Q: What does DFT-PBE give for Ni2CoRuSi8 in P2/m, No. 10 (+1.2% biaxial strain in the (001) plane)?
A: The longest distance from Ni to its first shell of neighbours is 2.411 Å and the strain normal to the (001) plane is -0.996 %.

Q: What does DFT-PBEsol give for Fe2PBr in R-3m, No. 166 (at 6 GPa)?
A: The change in volume is -4.524 %.

Q: What does DFT-PBE give for BiScAl2O6 in R3?
A: The volume is 10.7 Å³ per atom.

Task: estimate the PET-OMat-S (machine-learned potential) result for cubic tin monotelluride.
Answer: volume 32.8 Å³ per atom
Experiment gives it a volume of 31.55 Å³/atom (diffraction).

Q: What does SevenNet-l3i5 (machine-learned potential) give for Zr3Si3N8 in R3, No. 146 (+1.6% uniaxial strain along [0001], other dimensions held)?
A: The energy relative to the unstrained cell is 3.163 meV/atom and the uniaxial stress, positive in tension is 5.266 GPa.

Q: What does DFT-PBEsol give for a sheet of Sn2HfSSe5 (+0.75% biaxial strain in its plane)?
A: The electron affinity is 5.61 eV.

Task: estimate the HSEsol result for C in Fmmm (+1.5% shear strain between [010] and [001]).
Answer: computed band gap 0.00 eV
Measurements on unstrained C (diamond, Fd-3m) find a band gap of 5.4 eV (300 K).

Q: What does DFT-PBE give for Ti2Sr2Sb2OF2 in I4/mmm, No. 139?
A: The density of states within about 0.2 eV of the Fermi level is 0.398 states/eV per atom.

Q: What does DFT-PBE give for Pb3SSe2 in Immm, No. 71 (-1.2% biaxial strain in the (001) plane)?
A: The volume is 28.6 Å³ per atom.

Q: What does PET-MAD-S 1.6+D3(BJ) (machine-learned potential) give for In6TeSe2S3 in Cm, No. 8?
A: The volume is 28.8 Å³ per atom.

Q: What does PET-OMAD-S (machine-learned potential) give for Ag2Au5 in R-3m, No. 166 (remark: without LO-TO splitting)?
A: The highest zone-center phonon is 161 cm⁻¹.

Task: estimate the PBE+D3(BJ) result for Mo4S3Se3Te2 in Pm, No. 6.
Answer: formation energy -0.67 eV per atom

Task: estimate the MACE-MPA-0 (machine-learned potential) result for MgHgPd2O4 in C2/m, No. 12.
Answer: bulk modulus 92 GPa

Task: estimate the DFT-PBE result for Ga3InN2As2 in Pm, No. 6 (+1% uniaxial strain along [010], other dimensions held).
Answer: density of states within about 0.2 eV of the Fermi level 0.128 states/eV per atom, energy relative to the unstrained cell 0.711 meV/atom and uniaxial stress, positive in tension 1.269 GPa

Q: What does PBE+D3(BJ) give for MoHfSe4 in P-3m1, No. 164?
A: The volume is 21.9 Å³ per atom.

Task: estimate the HSE06@PBE result for K2NiF4-type barium orthostannate.
Answer: computed band gap 4.07 eV